Simulation summary

With r2SCAN meta-GGA, we obtain for hexagonal BaSi4O9(11-23) surface (P-6c2) (remark: perhaps lowered by a distortion) a surface energy of 1.43 J/m2.

With r2SCAN+rVV10, we obtain for NaPbLaTe3 (Imm2) a net magnetic moment of 0.00 μB/atom.

With r2SCAN, intrinsic part, bands filled at 300 K, we obtain for trigonal SnGa2MoTa8 (P-3m1) a spin Hall conductivity in r2SCAN with the spin along its own flow of 239 ħ/e S/cm and a spin Hall conductivity in r2SCAN of -1480 ħ/e S/cm.

With PBEsol, with HSE06's band energies, we obtain for 1T-PtS2 (P-3m1) (carriers: holes) a hole mobility along c, where the crystal is tetragonal, trigonal or hexagonal of 37 cm²/(V s), a weighted hole mobility, the mobility times the density-of-states mass to the power 3/2 of 230 cm²/(V s), a momentum relaxation time of holes of 20 fs, a size of the Seebeck coefficient with 10¹⁸ holes per cm³, by that model of 570 μV/K and a holes' density-of-states mass on HSE06's bands of 3.21 mₑ.

Calculations on trigonal SnCu2RaTe4 (P3121) (temperature: 600, bands: hse06, carriers: electrons, doping: 19) with r2SCAN's bands fitted to HSE06's (with spin-orbit coupling) yield a band gap of the bands used, in HSE06 with spin-orbit coupling of 0.76 eV.

Calculations on SrWO4 (P21/c) (temperature: 300) with r2SCAN meta-GGA yield a lattice thermal conductivity in its best direction at 300 K by the Boltzmann equation in r2SCAN of 0.94 W/(m K), a mean lattice thermal conductivity with one isotope of each element at 300 K by the Boltzmann equation in r2SCAN of 0.86 W/(m K), a share of the heat-carrying phonons' scattering that is by four-phonon collisions at 300 K by the Boltzmann equation in r2SCAN of 30.8 %, a free path beyond which half of the heat is carried at 300 K by the Boltzmann equation in r2SCAN of 1.4 nm, a lattice thermal conductivity along a at 300 K by the Boltzmann equation in r2SCAN of 0.87 W/(m K) and a lattice thermal conductivity along b at 300 K by the Boltzmann equation in r2SCAN of 0.80 W/(m K). Experiment gives SrWO4 (I41/a) a thermal conductivity of 3.133 W/(m K) (in the basal plane, 303.15 K, laser flash diffusivity with DSC specific heat).

Calculations on hexagonal RhTi5Sb3 (P63/mcm) with DFT (PBEsol) yield a volume of 17.4 Å³/atom.

With HSE06+D3, we obtain for SmInS3 (Pnma) (remark: 4f levels left out) a computed least direct gap of 1.85 eV.

Calculations on rhombohedral Bi5Sb3S12 (R3) with r2SCAN+rVV10 yield a shear modulus of 13 GPa and a Young's modulus of 30 GPa.

With r2SCAN meta-GGA, we obtain for tetragonal ZnW3V6 (P4/mmm) a volume of 14.2 Å³/atom.

Calculations on SOF2 (Cm) with HSE06+D3 yield a formation energy of -1.57 eV/atom.

With r2SCAN meta-GGA, we obtain for MoC (I41md) (temperature: 300) (remark: without scattering by electrons; metallic, and in good metals electrons carry most of the heat; the lattice part leaves out scattering by electrons, so may be too high) a lattice thermal conductivity in its best direction at 300 K by the Boltzmann equation in r2SCAN of 138.13 W/(m K), a mean lattice thermal conductivity with one isotope of each element at 300 K by the Boltzmann equation in r2SCAN of 228.32 W/(m K), a lattice thermal conductivity along a at 300 K by the Boltzmann equation in r2SCAN of 138.13 W/(m K), a lattice thermal conductivity along b at 300 K by the Boltzmann equation in r2SCAN of 138.13 W/(m K) and a lattice thermal conductivity along c at 300 K by the Boltzmann equation in r2SCAN of 101.72 W/(m K).

With HSE06 hybrid DFT, we obtain for CaZn2Ti2Nb2O12 (R-3) a formation energy of -2.72 eV/atom.

With PBEsol, quasi-harmonic to first order, we obtain for cubic Ga12PtTb4 (Im-3m) a mean linear thermal expansion at 300 K by PBEsol of 14.7 10⁻⁶/K, a mean linear thermal expansion from 300 to 1000 K by PBEsol of 15.2 10⁻⁶/K, a mean Grüneisen parameter at 300 K by PBEsol of 1.80 and a thermal pressure coefficient at 300 K by PBEsol of 3.96 MPa/K.

Calculations on the (110) surface of Mg2BeSi3P6 (I-42d) with r2SCAN meta-GGA yield a surface energy of 0.89 J/m2.

Calculations on monoclinic Mo4BiLu7O24 (C2) with r2SCAN+U yield a lattice thermal conductivity along a at 300 K by the Boltzmann equation in r2SCAN+U of 1.90 W/(m K), a lattice thermal conductivity along b at 300 K by the Boltzmann equation in r2SCAN+U of 1.88 W/(m K), a lattice thermal conductivity along c at 300 K by the Boltzmann equation in r2SCAN+U of 2.38 W/(m K), a lattice thermal conductivity in its best direction at 300 K by the Boltzmann equation in r2SCAN+U of 2.57 W/(m K), a free path beyond which half of the heat is carried at 300 K by the Boltzmann equation in r2SCAN+U of 21.4 nm and a share of the heat-carrying phonons' scattering that is by four-phonon collisions at 300 K by the Boltzmann equation in r2SCAN+U of 7.5 %.

Calculations on orthorhombic Cs2GeO3 (Cmcm) with r2SCAN0 (remark: without LO-TO splitting) yield a highest zone-center phonon frequency of 886 cm-1.

With Boltzmann equation in r2SCAN, we obtain for tetragonal SiS2 (I-4) (temperature: 300) a mean lattice thermal conductivity at 300 K by the Boltzmann equation in r2SCAN of 1.74 W/(m K), a lattice thermal conductivity in r2SCAN at 300 K in the worst direction of 0.89 W/(m K), a ratio of the lattice thermal conductivity in r2SCAN at 300 K in the best direction to that in the worst of 3.8, a mean width of the phonons, as a share of their frequency, in r2SCAN at 300 K of 2.1 % and a share of the lattice thermal conductivity that is tunnelling between modes at 300 K by the Boltzmann equation in r2SCAN of 21.59 %.

With r2SCAN meta-GGA, we obtain for Cs2LiVO4 (Cmc21) a computed band gap of 4.41 eV. As measured, it has an optical gap of 3.7 eV (at an unstated temperature, by diffuse reflectance, on a polycrystalline sample).

Calculations on rhombohedral Zr6BeI12 (R-3) (temperature: 300) with Boltzmann equation in PET-MAD, on a structure that the potential relaxed and DFT didn't yield a mean lattice thermal conductivity at 300 K by the Boltzmann equation in a learned potential of 0.73 W/(m K), a lattice thermal conductivity in its best direction at 300 K by the Boltzmann equation in a learned potential of 0.79 W/(m K), a lattice thermal conductivity in its worst direction at 300 K by the Boltzmann equation in a learned potential of 0.63 W/(m K), a ratio of the best direction's lattice thermal conductivity to the worst's at 300 K by the Boltzmann equation in a learned potential of 1.25, a mean lattice thermal conductivity with one isotope of each element at 300 K by the Boltzmann equation in a learned potential of 0.78 W/(m K) and a mean width of the phonons, as a share of their frequency, at 300 K by the Boltzmann equation in a learned potential of 1.60 %.

With Meep, on r2SCAN, we obtain for orthorhombic IrNiLa2Si2 (Imm2) (gap: HSE06, wavelength: 248, period: 100, width: 30, height: 150) a wire-grid extinction ratio at 248 nm of 27.9 dB and a wire-grid transmittance at 248 nm of 44 %.

Calculations on monoclinic MgLi3Si4 (C2) with isotropic Eliashberg theory in r2SCAN yield a superconducting temperature by isotropic Eliashberg theory in r2SCAN of 3.9 K.

With r2SCAN+rVV10, we obtain for Cu6Pd3Te5 (I4/mmm) a density of 8.56 g/cm³, an energy above competing phases of 95 meV/atom, a cohesive energy of 3.73 eV/atom and a states at Fermi level of 0.44 per eV per atom.

With r2SCAN meta-GGA, we obtain for LiMg2InSb4 (Pc) a density of 4.75 g/cm³, an energy above competing phases of 103 meV/atom and a cohesive energy of 2.53 eV/atom.

Calculations on rhombohedral MoS2 with vdW-DF-cx yield a net magnetic moment of 0.00 μB/atom.

With r2SCAN meta-GGA, we obtain for trigonal TcMo2 (P-3m1) a phonon-limited resistivity at 300 K of 28.3 μΩ cm.

With r2SCAN meta-GGA, we obtain for orthorhombic Zn2CdAg (Cmcm) a root-mean-square Fermi velocity of 14.14 10⁵ m/s, a plasma frequency along a of 8.46 eV, a plasma frequency along b of 8.10 eV and a plasma frequency along c of 8.46 eV.

Calculations on monoclinic V2Nb3Al10Li5N20 (P21) with r2SCAN, at 0 K, by one route yield a spontaneous polarisation of 123.9 μC/cm².

Calculations on hexagonal IrB (P63mc) with r2SCAN meta-GGA yield a density of 12.85 g/cm³, an energy above competing phases of 355 meV/atom, a cohesive energy of 6.53 eV/atom and a states at Fermi level of 0.21 per eV per atom.

With r2SCAN meta-GGA, we obtain for orthorhombic Al2GaLiO5 (Ima2) (remark: without LO-TO splitting) a highest zone-center phonon frequency of 890 cm-1.

With Boltzmann equation in r2SCAN, we obtain for cubic SiC4 (Pn-3m) (temperature: 300) a mean lattice thermal conductivity at 300 K by the Boltzmann equation in r2SCAN of 4.75 W/(m K), a lattice thermal conductivity in its worst direction at 300 K by the Boltzmann equation in r2SCAN of 4.75 W/(m K), a ratio of the best direction's lattice thermal conductivity to the worst's at 300 K by the Boltzmann equation in r2SCAN of 1.00, a mean width of the phonons, as a share of their frequency, at 300 K by the Boltzmann equation in r2SCAN of 5.65 % and a share of the lattice thermal conductivity that is tunnelling between modes at 300 K by the Boltzmann equation in r2SCAN of 18.08 %.

Calculations on orthorhombic Sn2Ge3SiO12 (Cmm2) with r2SCAN with the gap of HSE06, with independent particles yield a highest principal long-wave refractive index of 1.95 and an energy of the single oscillator that stands for its dispersion of 11.4 eV.